We ran WC on Al<sub>3</sub>MoTi<sub>2</sub> [P2/m, No. 10] and found that its D(E) averaged from about 0.4 eV below to about 0.4 eV above E<sub>F</sub> is 0.633 states/eV per atom.
We ran BLYP on ZnCu<sub>2</sub>Au [I-4m2, No. 119] (remark: doubtful: it includes the strain energy of another functional's geometry) and found that its enthalpy of formation is -0.03 eV/atom.
When In<sub>3</sub>CdBa [I-4m2, No. 119] (+1% uniaxial strain parallel to [100]) is calculated with PET-MAD-S 1.6 (machine-learned potential), the strain energy is 0.391 meV atom⁻¹ and the uniaxial normal stress (compression negative) is 0.469 GPa.
We ran PET-OMat-S (machine-learned potential) on MgZn4SeTe4 [R3m] and found that its enthalpy of formation is -0.58 eV/atom.
When OsZrSi [P-62m, No. 189] is calculated with r²SCAN+SOC (remark: doubtful: it includes the strain energy of another functional's geometry), the enthalpy of formation is -0.89 eV/atom.
When 3C-carborundum (+2.25% shear, axes [110] and [001]) is calculated with HSE06+BSE, the 589 nm refractive index with excitonic contributions included is 2.742. In experiments on unstrained SiC (F-43m), the refractive index is 2.55 (300 K).
When SnPb<sub>2</sub>SSe<sub>2</sub> [I4mm, No. 107] is calculated with TASK, the electron band mass is 0.25 mₑ.
We ran r2SCAN on B20 ruthenium monosilicide (under biaxial strain of -2% in the (111) plane) and found that its calculated minimum direct band gap is 0.343 eV. In experiments on unstrained RuSi (P213), the band gap is 0.26 eV (electrical transport).